Calculated properties

According to PBEsol, AgCuAl3 [P3m1] has an elastic constant C33 of 186.2 GPa and an elastic constant C44 of 28.29 GPa.
According to r²SCAN, a Ta_{Zr} center (site 1 of 2) in HfZr2TiSi4 [Pm] (with 12.5% tantalum) has a lattice constant a of 5.205 Å, a lattice constant b of 3.737 Å, a lattice constant c of 6.832 Å, a mean distance from the doped site to its 7 nearest neighbours of 2.714 Å and a change in volume per atom of -1.121 %.
At the PBE0@PBE level, a (010)-oriented surface of GaAl2P3 [Imm2] (slab thickness = 17.5 Å) shows an electron affinity of 3.8 eV.
At the PBEsol level, MnP-type NiSi [Pnma] shows a density of states within about 0.2 eV of the Fermi level of 0.284 states/eV per atom.
According to r²SCAN, zinc-blende GaP [F-43m] has a calculated band gap of 1.9 eV. Experimentally, it has a band gap of 2.26 eV (approximate).
At the SCAN level, delta-tungsten mononitride [P-6m2] shows a density of states within about 0.4 eV of the Fermi level of 0.486 states/eV per atom.
According to LDA, an Al_{Zn} center (site 2 of 2) in MgHg3Zn2O6 [P3m1] (on 1 of 6 sublattice sites) (remark: doubtful: it includes the strain energy of another functional's geometry) has a substitution energy of -4.3 eV.
According to optB88-vdW, a (11-20)-oriented surface of WC-type niobium nitride (slab thickness = 8.8 Å) (remark: doubtful: it includes the strain energy of another functional's geometry) has a surface energy of 3.3 J/m².
At the PBE level, a slab cut parallel to the (010) plane of titanium monosilicide (TiSi) (~7 Å thick, outermost Si replaced by Al) shows a density of states within about 0.2 eV of the Fermi level of 0.907 states/eV per atom.
According to PBE, a neutral Si vacancy (site 2 of 2) in NbSi2C3 [P3m1] (24-atom cell, from the pure elements) has a formation energy of 4.8 eV.
At the LAK level, InSe [Pnnm] shows a calculated band gap of 1.0 eV. In the lab, InSe (R3m) shows a band gap of 1.35 eV (at an unstated temperature, from exciton peaks in transmission).
At the rSCAN level, CsGeBr2Cl [Cm] (remark: doubtful: it includes the strain energy of another functional's geometry) shows a formation energy of -1.4 eV per atom.
At the PBE level, a Se_{Br} center in Ti2PBr [P-6m2] (ε_biaxial = +2%, strain plane (0001) in the ordered-cell basis, Se doping level 11.1%) shows a lattice constant a of 3.415 Å, a lattice constant c of 6.915 Å, a mean distance from the doped site to its 6 nearest neighbours of 2.688 Å and a change in volume per atom of -0.921 %.
According to LDA, a (001)-oriented surface of sulfur (S) [Cmmm] (slab thickness = 15.5 Å) has a calculated band gap of 0.0 eV. As measured, bulk S (orthorhombic, Fddd) has a band gap of 2.6 eV.
At the PBE level, a (11-20)-oriented surface of delafossite copper indium oxide (slab thickness = 10.1 Å) shows an electron affinity of 4.4 eV.
According to PBEsol+D3, a Zn_{Al} center (next to 4 As) in Al2PAs [R3m] (on 1 of 16 sublattice sites) (remark: doubtful: the moment doesn't fit the electron count, so bands are partly filled on this k-mesh) has a net spin moment of the cell of 0.545 μB and a largest spin moment on one atom of 0.050 μB.
According to PBEsol, a (110)-oriented surface of B19 MgCd (slab thickness = 8.2 Å) has a calculated band gap of 0.0 eV.
According to r²SCAN+D4, a two-dimensional structure of In4TeSeS2 [Pm] (1-layer slab) has a mean electron effective mass of 0.23 electron masses.
According to PBE, a neutral O interstitial in MgCd2ZnO4 [Pm] (32-atom cell, from the pure elements) (remark: doubtful: it includes the strain energy of another functional's geometry) has a formation energy of 1.6 eV.
At the PBE+D3(BJ) level, AsSbSTe2 [R3m] shows a lattice constant a of 4.015 Å, a lattice constant c of 28.45 Å, a density of 6.071 g/cm³, a mean distance to the nearest neighbour of 2.830 Å and a mean spacing of the layers of 9.482 Å.
According to LDA, a (10-10)-oriented surface of LiMg2 [R32] (slab thickness = 7.9 Å) has a work function of 2.9 eV.
At the PBEsol level, a (110)-oriented surface of NbCoPb [F-43m] (slab thickness = 8.5 Å) shows a work function of 4.3 eV.
According to r²SCAN, a neutral Ge vacancy in MoGeSi [I4mm] (27-atom cell, from the pure elements) has a formation energy of 2.5 eV.
According to PBE+D3(BJ), a two-dimensional structure of indium monotelluride (InTe) [P-6m2] (1-layer slab) has an ionization potential of 5.5 eV.